Within HSE06 hybrid DFT, Sc2Co3Al (R-3m) (remark: doubtful: it relaxed to a cell whose proportions differ from the given one's by over 8%; without LO-TO splitting) is found to have a highest zone-center phonon frequency of 459 cm-1. Within GAM, RbCsHOCl (P1, triclinic) (+1.5% biaxial strain parallel to (001)) is found to have a volume of 29.2 Å³/atom. Within HSE06 hybrid DFT, CuRh2Nb (P4/mmm, tetragonal) is found to have a volume of 13.9 Å³/atom. CoNiTa (P63/mmc, hexagonal) was studied in RPA@r2SCAN (remark: doubtful: it includes the strain energy of another functional's geometry), where its formation energy equals -0.10 eV/atom. Ag2GeSiS4 (Fmm2, orthorhombic) was studied in DFT-LDA (remark: doubtful: it includes the strain energy of another functional's geometry), where its formation energy equals -0.37 eV/atom. Within r2SCAN meta-GGA, Ga2Au3Dy (P6/mmm, hexagonal) is found to have a volume of 19.6 Å³/atom. B5N4As (I-4, tetragonal) was studied in r2SCAN meta-GGA, where its elastic constant C13 equals 143.2 GPa, its elastic constant C33 equals 603.1 GPa, its elastic constant C44 equals 317.6 GPa, its Poisson's ratio (Hill average) equals 0.140, its Vickers hardness (empirical estimate) equals 41.92 GPa and its longitudinal speed of sound in a polycrystal equals 12.54 km/s. SiGe8C (R3m, rhombohedral) was studied in r2SCAN meta-GGA, where its lowest optical phonon at the zone centre (negative if imaginary) equals 52.92 cm⁻¹. Ti4Bi2O11 (C2/m, monoclinic) (-2% biaxial strain parallel to (001)) was studied in DD-r2SCANH, where its calculated smallest direct gap equals 4.324 eV. ThAg2Br6 (P-31m, trigonal) was studied in HSE06+D3(BJ) (remark: doubtful), where its hole mass (harmonic mean over directions) equals 1.044 m_e. ordered InP0.8Sb0.2 (Cm, monoclinic) (uniaxially strained by +3% along [100]) was studied in PET-OMAD-S+D3(BJ) (machine-learned potential), where its volume equals 26.5 Å³/atom. Within MACE-MPA-0 (machine-learned potential), PtCaSr2Ba (P4/mmm, tetragonal) (remark: without LO-TO splitting) is found to have a highest zone-center phonon frequency of 180 cm-1. ZnS (P3m1, trigonal) (-1% biaxial strain parallel to (11-20)) was studied in DFT (PBEsol) (remark: without LO-TO splitting), where its highest zone-center phonon frequency equals 344 cm-1. In experiments on unstrained ZnS (F-43m), the highest zone-centre phonon is 277 cm⁻¹ (Raman scattering at room temperature). Within PET-OMAD-S (machine-learned potential), Ti3CuB4 (Pmmm) is found to have a volume of 9.7 Å³/atom. Within DD-PBE0+SOC, V2BaO6 (C2/m, monoclinic) is found to have a calculated band gap of 5.65 eV. Al2ZnW (I-4m2, tetragonal) (-2% biaxial strain parallel to (001)) was studied in SOGGA, where its density of states within about 0.2 eV of the Fermi level equals 0.142 states/eV per atom, its energy relative to the unstrained cell equals 14.77 meV/atom and its mean in-plane stress, positive in tension equals -8.447 GPa. Within HSE06 hybrid DFT, Cs6OSe2 (P-3m1, trigonal) is found to have a calculated smallest direct gap of 2.887 eV. Within HSE06 hybrid DFT, GaAlNP (P1, triclinic) (uniaxially strained by +2.25% along [100]) is found to have an energy relative to the unstrained cell of 3.971 meV/atom and a uniaxial stress, positive in tension of 3.716 GPa. Within AM05, MoSrF6 (P312, trigonal) is found to have a lowest optical phonon at the zone centre (negative if imaginary) of 27.00 cm⁻¹. Within DFT (PBEsol), NaSr2CsCl6 (R3) is found to have a mean electron effective mass of 0.43 m_e. trigonal BaSi2 (P-3m1) was studied in DFT-LDA, where its volume equals 24.1 Å³/atom. Measurements on it find a volume of 25.20 Å³/atom (diffraction). Within MACE-MPA-0 (machine-learned potential), ScKSeTe (R3m, rhombohedral) is found to have a bulk modulus of 34 GPa. orthorhombic TaLaO4 was studied in r2SCAN meta-GGA, where its longest distance from La to its first shell of neighbours equals 2.927 Å. Within DFT (PBEsol), In6P3AsSb2 (P3m1, trigonal) (uniaxially strained by -0.5% along [1-100]) (remark: without LO-TO splitting) is found to have a highest zone-center phonon frequency of 309 cm-1.